Calculated properties

According to LDA, Pb$_{2}$ZrSnO$_{6}$ [I4/m] (remark: doubtful: it includes the strain energy of another functional's geometry) has a formation energy of -2.34 eV atom⁻¹.
At the PBE+D3(BJ) level, ordered AlAs$_{0.25}$Sb$_{0.75}$ [I$\bar{4}$2m] (remark: doubtful: it includes the strain energy of another functional's geometry) shows a formation energy of -0.16 eV atom⁻¹.
At the PBE+D3(BJ) level, ZrNBr (zirconium nitride bromide) [Pmmn] ((001) plane strained biaxially by -1.6%) shows a m$_{e}$* of 0.50 m₀.
At the GGA-PBEsol level, B$_{4}$AsN$_{3}$ [P$\bar{4}$3m] shows a m$_{e}$* of 0.30 m₀.
According to PET-OMat-S (machine-learned potential), SnGeSi4 [Imm2] (-2.25% biaxial strain in the (001) plane) has a strain energy of 9.551 meV/atom and a ⟨σ$_{∥}$⟩ (tension positive) of -2.995 GPa.
At the GGA-PBE level, B19 TiPd [Pmma] (uniaxial strain ε = +1.5% along [010]) (remark: without LO-TO splitting) shows a highest Γ-point phonon frequency of 229 cm^-1.
According to GGA-PBEsol, MgCd3Hg3Te7 [R3m] (remark: doubtful: the gap is so narrow that the bands may be crossed or inverted) has a calculated VBM–CBM gap of 0.02 eV.
According to RPBE, CoPd [P$\bar{6}$m2] (uniaxial strain ε = -2.4% along [11$\bar{2}$0]) has a net spin moment of 1.11 μB per atom. Experimentally, unstrained CoPd (Fm-3m) has a saturation moment per atom of 1.16 μB (extrapolated to 0 K and infinite field, magnetic induction).
According to MACE-MPA-0 (machine-learned potential), Al3GaS6 [R3] has a G$_{H}$ of 39.44 GPa, a VRH Young's modulus of 103.8 GPa, an elastic stiffness c11 of 159.6 GPa, an elastic stiffness c12 of 74.99 GPa, an elastic stiffness c13 of 53.42 GPa and an elastic stiffness c33 of 162.5 GPa.
At the SevenNet-l3i5 (machine-learned potential) level, CdSnO$_{3}$ (cadmium metastannate) [C2/m] ((010) plane strained biaxially by +2%) shows a strain energy of 6.551 meV/atom and a ⟨σ$_{∥}$⟩ (tension positive) of 3.553 GPa.
According to GGA-PBEsol, Gd$_{2}$O$_{2}$Se (gadolinium oxyselenide) [P$\bar{3}$m1] (uniaxial strain ε = +0.75% along [0001]) (remark: without LO-TO splitting) has a highest Γ-point phonon frequency of 426 cm^-1.
At the GFN1-xTB (tight binding) level, B1 indium(III) nitride shows a longitudinal wave velocity of the polycrystalline aggregate of 5.406 km/s, a S-wave velocity of the polycrystalline material of 3.100 km/s and a Debye temperature from elastic wave velocities of 421.9 K. When InN (wurtzite, P63mc) is measured, the Debye temperature is 660 K (calorimetric, calorimetry).
At the GGA-PBEsol level, WVS4 [P-6m2] shows a mean density of states in a window of roughly ±0.2 eV centred on E$_{F}$ of 0.424 states/eV per atom, a spin polarization around the Fermi energy of -22.71 % and a maximum site-projected spin moment of 0.399 μ_B.
At the PET-MAD-S 1.6 (machine-learned potential) level, In (indium) [R$\bar{3}$m] shows a mean atomic volume of 32.1 Å3/atom. Experiment gives In (I4/mmm) a volume of 26.02 Å³/atom (diffraction).
At the HSE06@PBE level, PbCdSSe [P63mc] shows a calculated direct gap E$_{g}$,dir of 1.904 eV.
At the GGA-PBE level, Zn3SeTe2 [P3m1] shows a Debye temperature from elastic wave velocities of 230.7 K.
At the GGA-PBEsol level, FePd (iron palladium) [Pm$\bar{3}$m] (under an applied pressure of 3 GPa) (remark: not the ground state) shows a mean density of states in a window of roughly ±0.2 eV centred on E$_{F}$ of 1.415 states/eV per atom, a mean carrier speed at the Fermi energy of 2.794 10⁵ m/s, a spin polarization around the Fermi energy of -86.07 % and a maximum site-projected spin moment of 3.031 μ_B. Experiment gives FePd (P4/mmm) at ambient pressure an ordered moment of 2.9 μB (for Fe, neutron diffraction).
At the HSE06@PBE level, a 2D slab of SiP (silicon phosphide) shows a calculated VBM–CBM gap of 2.59 eV.
At the SevenNet-l3i5 (machine-learned potential) level, Li$_{2}$Pd$_{3}$SO$_{8}$ [R$\bar{3}$m] shows a formation energy of -0.78 eV atom⁻¹.
According to GW (G0W0 from PBE), B4 magnesium sulphide has a calculated direct gap E$_{g}$,dir of 5.107 eV.
According to PET-OMAD-S (machine-learned potential), CaGaSnH [P3m1] has a frequency of the lowest Γ-point optical mode (negative values denote imaginary frequencies) of 133.9 cm^-1.
At the PBE+D3(BJ) level, Ga8Se7S [Cm] shows a m$_{e}$* of 0.13 m₀.
According to PBE+D3(BJ), W2S3Se [P3m1] (+2.4% biaxial strain in the (0001) plane) (remark: doubtful) has a static ε$_{r}$ of 12.4.
According to GGA-PBEsol, SiC (silicon carbide) [P$\bar{6}$m2] has an elastic stiffness c33 of 534.5 GPa, an elastic stiffness c44 of 103.5 GPa, a Voigt-Reuss-Hill Poisson ratio ν$_{VRH}$ of 0.186, a longitudinal wave velocity of the polycrystalline aggregate of 11.60 km/s, a S-wave velocity of the polycrystalline material of 7.207 km/s and a Debye temperature from elastic wave velocities of 1067 K. When SiC (3C, F-43m) is measured, the Debye temperature is 1200 K. When SiC (phase not stated) is measured, the longitudinal speed of sound is 11.6 km/s and the transverse speed of sound is 7.6 km/s (macroscopically isotropic). When SiC (α (mainly 6H), P63mc) is measured, the Poisson's ratio is 0.16 (ceramic, pressureless sintered with B, residual graphite, density 3.163 g/cm3, ultrasonic wave speeds).